HSEsol gives the (010) surface of γ-CsPbI3 (Pnma) (7.3 Å film) a valence band maximum below the vacuum level of 6.81 eV. In the lab, CsPbI3 (orthorhombic perovskite, Pnma) shows an ionisation energy of 6.25 eV (film, UPS with fitted band onset). HSE06@PBE predicts that AlBN₂(112̄0) surface (R3m, rhombohedral) (4.3 Å thick) has a valence band maximum below the vacuum level of 5.71 eV. HSE predicts that Zn₂SeTe(112̄0) surface (R3m, rhombohedral) (4.1 Å thick) has a valence band maximum below the vacuum level of 6.16 eV. GGA-PBE predicts that T2-MgAl₂C₂(101̄1) surface (5.2 Å thick) has a valence band maximum below the vacuum level of 3.63 eV. RPBE predicts that CSi₃(112̄0) surface (P3m1, trigonal) (3.4 Å thick) has a valence band maximum below the vacuum level of 4.55 eV. HSE06@PBE gives a freestanding sheet of ZrPtS₂Se₂ (Pm, monoclinic) (1 monolayer) (remark: doubtful) a valence band maximum below the vacuum level of 5.74 eV. LAK gives a freestanding sheet of Bi₂InSbTe₆ (remark: doubtful) a valence band maximum below the vacuum level of 5.03 eV. DFT-LDA predicts that rhombohedral elemental bismuth(0001) surface (R3̄m, rhombohedral) (3.8 Å thick) has a valence band maximum below the vacuum level of 4.92 eV. GGA-PBE predicts that the (112̄0) face of gallium aluminum phosphide GaAlP₂ (P3m1, trigonal) (9.7 Å thick) has a valence band maximum below the vacuum level of 5.62 eV. HSE06@PBE predicts that the (001) surface of Ge2Si3 (C2/m) (5.3 Å film, hydrogen-capped) has a valence band maximum below the vacuum level of 5.93 eV. GGA-PBEsol predicts that the (010) face of Zn₂SiO₄ (zinc orthosilicate) (Pbam, orthorhombic) (9.4 Å thick) has a valence band maximum below the vacuum level of 5.68 eV. GGA-PBEsol gives the (101̄0) face of indium gallium aluminum arsenide InGaAlAs₃ (P6₃mc, hexagonal) (10.6 Å thick) a valence band maximum below the vacuum level of 4.87 eV. RPBE gives Si₂CGe(010) surface (Cm, monoclinic) (6.8 Å thick) a valence band maximum below the vacuum level of 4.81 eV. r²SCAN gives the (010) surface of ZrHfO4 (Pmmn) (3.5 Å film) a valence band maximum below the vacuum level of 6.42 eV. GGA-PBEsol gives Ca₂SbCl(112̄0) surface (P3m1, trigonal) (6.9 Å thick) a valence band maximum below the vacuum level of 3.89 eV. HSE06@PBE predicts that chalcopyrite magnesium silicon arsenide(110) surface (6.3 Å thick) has a valence band maximum below the vacuum level of 5.47 eV.